MACE-MPA-0 (machine-learned potential) predicts that Al4Co2RhIr in P4/mmm, #123 has a compression modulus of 207 GPa.

BLYP gives a Li substitutional on Zn (site 3 of 3) in ordered Mg0.25Zn0.75S0.75Te0.25 in Pm, #6 (8.33% Li) (remark: doubtful) a net magnetic moment of the simulation cell (spin only) of 0.258 Bohr magnetons and a highest spin moment of any atom of 0.070 Bohr magnetons.

r²SCAN gives Li substituting for Mg (site 3 of 3) in Mg5Y3 in Cmmm (1 in 20) a near-Fermi-level density of states (DOS, window half-width ≈ 0.4 eV) of 0.792 states/eV per atom.

HSE predicts that Sb substituting for P (site 3 of 4) in Au3SnP7 in P21/m (1 in 28) has a theoretical largest spacing between adjacent energy levels near the Fermi level of 0.425 eV and a theoretical energy of the lowest unoccupied state relative to the highest occupied state of 0.425 eV.

r²SCAN gives a Sn substitutional on Hf (next to 1 C and 4 N) in Hf8C3N4 in C2/m, #12 (1 in 16) a unit cell dimension a of 9.172 Å, a lattice constant b of 9.221 Å, a c of 6.454 Å and a change in cell volume per atom of 1.381 %.

vdW-DF-cx predicts that MgPt2Al in I4/mmm has a near-Fermi-level density of states (DOS, window half-width ≈ 0.2 eV) of 0.278 states/eV per atom and a Fermi velocity averaged over the Fermi surface of 8.864 10⁵ m/s.

When PdTe2 (P-3m1) is measured, a = 4.03, c = 5.12 Å (CdI2 type (C6)). r²SCAN gives CdI2-type palladium ditelluride a unit cell dimension a of 4.070 Å and a c of 5.222 Å.

r2SCAN+rVV10 predicts that the (001) surface of TiNbCN in C2/m (15.5 Å film) has a near-Fermi-level density of states (DOS, window half-width ≈ 0.2 eV) of 0.370 states/eV per atom.

r²SCAN predicts that Al9Ag2Cu4 in C2, #5 has a mean Ag–neighbor distance (12 nearest neighbors) of 2.755 Å and a mean Cu–neighbor distance (12 nearest neighbors) of 2.720 Å.

r2SCAN+rVV10 gives the (101) surface of YMn2Ga4 in I4/mmm (4.0 Å film) a magnetic moment per atom of 1.1 Bohr magnetons per atom.

In the lab, GaMnLa3Se7 (P63) shows a = 10.589, c = 6.346 Å (single crystal, 293 K, single-crystal X-ray diffraction). GGA-PBEsol predicts that GaMnLa3Se7 in P63, #173 (remark: not the ground state) has a unit cell dimension a of 10.48 Å and a c of 6.257 Å.

GGA-PBEsol gives the (100) face of CuGdOSe in P4/nmm, #129 (3.9 Å film) an average nearest-neighbor distance of 2.261 Å, a film thickness measured between the outermost atomic centers of 2.946 Å and a shortest interatomic distance of 2.149 Å.

GGA-PBEsol gives the (100) face of ordered Cd0.8Hg0.2S0.2Se0.8 in Imm2, #44 (4.3 Å film) a theoretical minimum vertical band gap of 1.599 eV.

r2SCAN+rVV10 predicts that the (100) face of Ga3NiBa in I4mm, #107 (11.0 Å film) (remark: doubtful: it includes the strain energy of another functional's geometry) has an E_surf of 1.0 J m⁻².

r²SCAN gives a neutral vacant O site (2-fold site) in potassium uranate in I4/mmm, #139 (35-atom cell, from the pure elements) a ΔEf of 4.4 eV.

r²SCAN gives Cd substituting for Zn in MgAuZn2 in I4/mmm (1 in 16) a ΔE_sub of 0.2 eV.

r²SCAN gives a Hf substitutional on Zr in WTa2Zr2C5 in C2/m, #12 (1 in 6) a ΔE_sub of -0.1 eV.

GGA-PBEsol predicts that ordered NdAlSi0.5Ge1.5 in P3m1, #156 has a V/N of 21 Å3/atom.

GGA-PBEsol predicts that a Ge substitutional on As in Pt8Sc2As in P4/mmm, #123 (1 in 4) has a near-Fermi-level density of states (DOS, window half-width ≈ 0.4 eV) of 0.429 states/eV per atom.

GGA-PBEsol gives Cu10NiCo3 in C2, #5 a near-Fermi-level density of states (DOS, window half-width ≈ 0.4 eV) of 0.883 states/eV per atom, a spin polarization near the Fermi level of -57.52 %, a highest spin moment of any atom of 1.472 Bohr magnetons and an E_mix (ref. Co2Cu5 and Ni2Cu5, both Immm) of 7.189 meV/atom.

MS0 predicts that a neutral vacant Au site (site 2 of 4) in Au6TiY in Pmm2, #25 (32-atom cell, from the pure elements) (remark: doubtful: it includes the strain energy of another functional's geometry) has a ΔEf of 1.3 eV.

DD-PBE0 predicts that SiSTe in P-1, #2 has a theoretical largest spacing between adjacent energy levels near the Fermi level of 2.638 eV and a theoretical energy of the lowest unoccupied state relative to the highest occupied state of 2.638 eV.

GGA-PBEsol predicts that the (101) face of Ti2La3N6 in I4/mmm, #139 (11.6 Å film) has a work function of 4.1 eV.

HISS+SOC gives the (10-10) face of ordered YPt2In0.5Ga0.5 in P-3m1, #164 (11.5 Å film) a work function of 3.8 eV.